Calculated properties

With r2SCAN, we obtain for D024 HfPd3 (P63/mmc) a formation energy of -0.89 eV per atom. Experimentally, HfPd3 (P63/mmc) has a formation enthalpy of -354 kJ/mol, or -0.917 eV per atom.
Calculations on Ti5As3 (Pnma) with r2SCAN yield a formation energy of -0.98 eV per atom.